DFT results

1. VSeTe, ultrathin sheet: PBE (remark: doubtful: the gap is so narrow that the bands may be inverted) average electron effective mass 0.26 m₀
2. hafnium zirconate (HfZrO4) in Pc: PBEsol E_f -3.61 eV atom⁻¹
3. Mn6AuGaC2 in P4/mmm, -0.5% biaxial strain in the (100) plane: SevenNet-l3i5 (machine-learned potential) energy relative to the unstrained structure 0.510 meV/atom, mean biaxial stress (tension positive) -1.373 GPa
4. KCuO in C2/c, at 2.5 GPa: LDA calculated energy gap 1.51 eV
5. Zn6AlBi in R-3m: PET-MAD-S 1.6 (machine-learned potential) (remark: without LO-TO splitting) top zone-centre optical mode 227 cm⁻¹
6. delta-molybdenum mononitride in P63mc, +1.5% biaxial strain in the (0001) plane: SevenNet-l3i5 (machine-learned potential) mean atomic volume 10.4 Å³/atom [observed: unstrained MoN (P63mc): volume = 10.01 Å³/atom (diffraction)]
7. ZrTi2N3 in Cmcm: PBEsol average DOS within approximately ±0.4 eV of the Fermi level 0.403 states/eV per atom, total energy with respect to the I4/mmm-ordered phase 2.738 meV/atom
8. Cs3IBr2 in P-6m2: HSE03 calculated min. direct gap 4.469 eV